DFT results

Q: What does rigid-ion Morse (force field) give for MgZnO2 [R-3m] (-1.5% biaxial strain in the (0001) plane)?
A: The cell volume per atom is 9 A^3/atom.

Task: estimate the GGA-PBEsol result for tetragonal rutile VO2.
Answer: density of states within about 0.2 eV of the Fermi energy 0.502 states/eV per atom, electron spin polarization in an energy window around EF 86.28 % and maximum local spin moment 1.000 μ_B

Task: estimate the GGA-PBEsol result for Cr1 O2 Pt1 [#12] (+1.2% [001] uniaxial strain).
Answer: unit-cell edge length a 4.811 Å, b lattice parameter 2.900 Å, lattice parameter c 6.379 Å, density ρ 10.76 g/cm3, mean NN distance 1.973 Å and shortest Pt–neighbor distance in the first coordination shell 2.015 Å

Task: estimate the GFN1-xTB (tight binding) result for rocksalt TiC (at 5 GPa).
Answer: cell volume per atom 10 A^3/atom
In the lab, TiC (Fm-3m) at ambient pressure shows a volume of 10.13 Å³/atom (diffraction).

Q: What does GGA-PBEsol give for Cd1 Ge2 O7 Sn1 [#5] (+2% [100] uniaxial strain)?
A: The conduction-band effective mass is 0.24 m_e.

Task: estimate the GGA-PBE result for NbAs [I41md] (on the lattice of NbP).
Answer: isotropic shear modulus μ (Hill approximation) 106.5 GPa, E_VRH 279.8 GPa, elastic modulus C11 384.9 GPa, elastic modulus C12 229.5 GPa, elastic modulus C13 190.4 GPa and elastic modulus C33 298.7 GPa

Task: estimate the GGA-PBE result for B2 Co1 Fe1 [#31].
Answer: density of states within about 0.2 eV of the Fermi energy 0.603 states/eV per atom, electron spin polarization in an energy window around EF -66.27 % and maximum local spin moment 1.254 μ_B

Task: estimate the HSE06@PBE result for Al1 In3 O6 [#146].
Answer: calculated band gap 3.5 eV

Q: What does WC give for L12 MgAg3 ((001) biaxial strain, ε = +0.5%)?
A: The density of states within about 0.2 eV of the Fermi energy is 0.285 states/eV per atom and the mean magnitude of the group velocity on the Fermi surface is 12.55 10⁵ m/s.

Q: What does GGA-PBE give for Pd1 Se1 [#84] ((001) biaxial strain, ε = +1.5%)?
A: The cell volume per atom is 21 A^3/atom.
In experiments on unstrained Pd1 Se1 (P42/mbc), the volume is 19.50 Å³/atom (153 K, diffraction).

Task: estimate the GGA-PBE result for Fe1 Ni1 Pd1 Pt1 [#47].
Answer: formation energy -0.1 eV per atom

Task: estimate the r²SCAN result for Cd3TeO6 [P21/c] (+2% biaxial strain in the (001) plane).
Answer: calculated minimum direct band gap 1.055 eV

Task: estimate the GGA-PBEsol result for Ge1 Pt4 Si1 [#187].
Answer: density ρ 16.31 g/cm3, mean NN distance 2.528 Å, unit-cell edge length a 4.134 Å, lattice parameter c 6.062 Å and average distance from the Pt site to the atoms in its nearest-neighbour shell 2.807 Å

Task: estimate the HSE06@PBE result for Mo1 Te4 W1 [#164] ((0001) biaxial strain, ε = +1.6%).
Answer: calculated minimum direct band gap 1.313 eV

Q: What does EAM (force field) give for B2 MgAg [Pm-3m] (+1.5% uniaxial strain along [110])?
A: The cell volume per atom is 20 A^3/atom.
Experiment gives unstrained MgAg (Pm-3m) a volume of 16.85 Å³/atom (diffraction).

Task: estimate the GGA-PBE result for antiperovskite Lu3InN [Pm-3m].
Answer: lowest Γ-point phonon frequency excluding acoustic modes (imaginary reported as negative) 104.8 cm^-1

Task: estimate the WC result for chalcopyrite CuGaSe2 [I-42d] (at 4 GPa).
Answer: cell volume per atom 21 A^3/atom
When CuGaSe2 (I-42d) at ambient pressure is measured, the volume is 21.76 Å³/atom (293 K, diffraction).

Q: What does r²SCAN give for C1 N2 Nb1 W2 [#5] (shear strain of +2.25% between the [100] and [010] directions)?
A: The density of states within about 0.2 eV of the Fermi energy is 0.295 states/eV per atom, the strain energy per atom is 3.709 meV atom⁻¹ and the shear stress component is 5.103 GPa.

Q: What does GGA-PBEsol give for Cd1 Co1 O2 [#26]?
A: The electron spin polarization in an energy window around EF is -87.19 % and the maximum local spin moment is 2.523 μ_B.

Q: What does GGA-PBEsol give for Al2 O5 Si1 [#15]?
A: The total energy with respect to the P-1 structure is 52.01 meV atom⁻¹.

Q: What does HSE06@PBE give for a sheet of Hf1 Se2 (+2.4% in-plane uniaxial strain perpendicular to the shortest lattice vector, other dimensions fixed)?
A: The calculated minimum direct band gap is 2.224 eV.

Task: estimate the GGA-PBE result for a sheet of Mo1 O2 (isotropic in-plane strain of +2%).
Answer: VBM depth below vacuum 6.5 eV

Task: estimate the r²SCAN result for Cu3 Ni1 Ru1 [#107].
Answer: cell volume per atom 12 A^3/atom

Q: What does PET-OMAD-S (machine-learned potential) give for Ge1 Ir1 Mo1 Si1 [#25] (at 9 GPa)?
A: The cell volume per atom is 13 A^3/atom.